Computed values

| Compound | Space group | System | Functional | Remark | Result | experiment |
|---|---|---|---|---|---|---|
| aluminum | - | (0001) film, roughly 12 Å in thickness, outermost Al sites occupied by Cu | WC | doubtful | near-Fermi-level density of states (DOS, window half-width ≈ 0.2 eV) 0.331 states/eV per atom | - |
| Ge₉Si₂₆P | R3m | - | AM05 | - | calculated occupied-unoccupied gap 0.000 eV | - |
| gallium(II) telluride | - | sheet | HSEsol | - | calculated maximum gap around the Fermi energy 2.079 eV; calculated occupied-unoccupied gap 2.079 eV | - |
| 3C-gallium(III) phosphide | - | (110) surface plane, film thickness 9.6 Å | hybrid DFT (HSE06) | - | calculated minimum direct band gap 2.341 eV | bulk GaP (zincblende, F-43m): smallest direct gap = 2.8 eV (0 K) |
| FeCoNi | P3m1 | (11-20) surface plane, film thickness 8.0 Å | DFT-PBE | - | near-Fermi-level density of states (DOS, window half-width ≈ 0.2 eV) 0.939 states/eV per atom; spin polarisation in the vicinity of the Fermi level -66.31 %; max. atomic spin moment ms 2.825 μ_B | - |
| InAlPSb | R3m | (11-20) surface plane, film thickness 6.5 Å | PW91 | - | calculated minimum direct band gap 0.566 eV | - |
| Zr₂RuC | P6₃/mmc | - | DFT (r2SCAN) | - | near-Fermi-level density of states (DOS, window half-width ≈ 0.4 eV) 0.611 states/eV per atom | - |
| HfZrTi₂Si₈ | Cm | neutral interstitial hafnium, supercell size: 24 atoms, reference: pure elements | vdW-DF-cx | doubtful: it includes the strain energy of another functional's geometry | formation energy 4.21 eV | - |
| VTaC₂ | R-3m | (10-10) surface plane, film thickness 3.5 Å | DFT (LDA) | - | vacuum work function 4.05 eV | - |
| zinc-blende SiGe | F-43m | - | DFT (r2SCAN) | - | volume 21.3 Å^3/atom | - |
| AgGa₂ | P4/mmm | neutral vacant silver site, periodic cell with 24 atoms | DFT-PBE | - | average displacement of first-nearest-neighbor atoms away from the defect site -0.103 Å; largest displacement magnitude among host-lattice atoms 0.155 Å | - |
| InGaSb2 | P3m1 | (11-20) surface, 4.5 Å film | DFT-PBEsol | - | ionization energy 5.06 eV | - |
| TaSi | P6₃/mmc | - | DFT-PBE | - | calculated energy band gap 0.00 eV | - |
| Cd₃TeSe₂ | Cmc2₁ | - | GLLB-SC | - | electron effective mass 0.09 m₀ | - |
| YScAlN3 | P3m1 | C substituting for N (next to 3 Al and 3 Sc), 1 in 12 | DFT-PBEsol | doubtful: it includes the strain energy of another functional's geometry | substitutional energy 3.89 eV | - |
| LiSi₂N₃ | Cmc2₁ | (110) surface plane, film thickness 13.8 Å | LAK | doubtful: it includes the strain energy of another functional's geometry | surface energy σ 1.82 J m⁻² | - |
| HfZrTi₃N₅ | Imm2 | - | DFT (LDA) | doubtful: it includes the strain energy of another functional's geometry | mixing energy relative to HfZr₄N₅ and HfTi₄N₅ in the Immm structure 30.52 meV per atom | - |
| face-centered cubic cobalt | - | (111) surface plane, film thickness 10.2 Å | optB88-vdW | - | magnetization M 1.65 μ_B/atom | - |
| RbKSn₂O₃ | R-3m | - | MACE-MPA-0 (machine-learned potential) | - | volume 23.8 Å^3/atom | - |
| Sn₂S₃Se | Pm | sheet, 2-layer stack | hybrid DFT (HSE06) | - | ionization energy 6.88 eV | - |
| niobium monoxide | Pm-3m | - | DFT-PBE | - | near-Fermi-level density of states (DOS, window half-width ≈ 0.4 eV) 0.403 states/eV per atom | - |
| InSbGaAl2As5 | Cm | - | PET-MAD-S 1.6 (machine-learned potential) | - | volume 25.4 Å^3/atom | - |
| Tl₆SiGeF₁₄ | Cmmm | - | DFT-PBEsol | doubtful | directional harmonic mean hole mass ⟨1/mh*⟩⁻¹ 1.174 m₀ | - |
| Ru₂Si | Pnma | (001) surface plane, film thickness 14.8 Å | DFT-PBE | - | near-Fermi-level density of states (DOS, window half-width ≈ 0.2 eV) 0.830 states/eV per atom | - |
| half-Heusler LuPtBi | F-43m | (110) surface plane, film thickness 7.1 Å | DFT-PBE | - | surface energy σ 1.01 J m⁻² | - |
| Hf₄TiCrN₆ | Cmmm | - | rSCAN | doubtful: it includes the strain energy of another functional's geometry | mixing energy relative to Hf₂TiN₃ and Hf₂CrN₃ in the I4/mmm structure 1.411 meV per atom | - |
| CdBiS₂Br | C2/m | - | MACE-MPA-0 (machine-learned potential) | - | volume 26.3 Å^3/atom | volume = 24.94 Å³/atom (293 K, diffraction) |
| Ti₂Cd | I4/mmm | (110) surface plane, film thickness 10.1 Å | DFT-PBE | - | near-Fermi-level density of states (DOS, window half-width ≈ 0.2 eV) 1.484 states/eV per atom | - |
| gold monosulfide | - | (10-10) film, roughly 10 Å in thickness, outermost S sites occupied by Te | DFT (r2SCAN) | - | near-Fermi-level density of states (DOS, window half-width ≈ 0.2 eV) 0.846 states/eV per atom | - |
| CaSc2ZrO6 | P21/c | (010) surface, 7.7 Å film | DFT-PBEsol | - | electron affinity χ 2.50 eV | - |
| YGe₂TaO₈ | I-4 | - | DFT-PBEsol | doubtful | mean bond length at the Ge site for 4-fold coordination 1.782 Å | - |
| BiSb5As6 | Cm | - | DFT-PBE | - | mean bond length at the Sb site for 6-fold coordination 3.096 Å; mean bond length at the Bi site for 6-fold coordination 3.143 Å | - |